Calculated properties

Compound	Space group	experiment	Functional	Compression modulus [GPa]
CaPdPb	Pnma	-	DFT-r2SCAN	65
half-Heusler ZrPdSn	-	-	DFT-r2SCAN	129
chromium nitride	P63/mmc	CrN (Pnma): bulk modulus = 262 GPa (powder, 295 K, synchrotron XRD in a diamond-anvil cell)	DFT-r2SCAN	265
TaRu3Si	Cmcm	-	DFT-PBE	245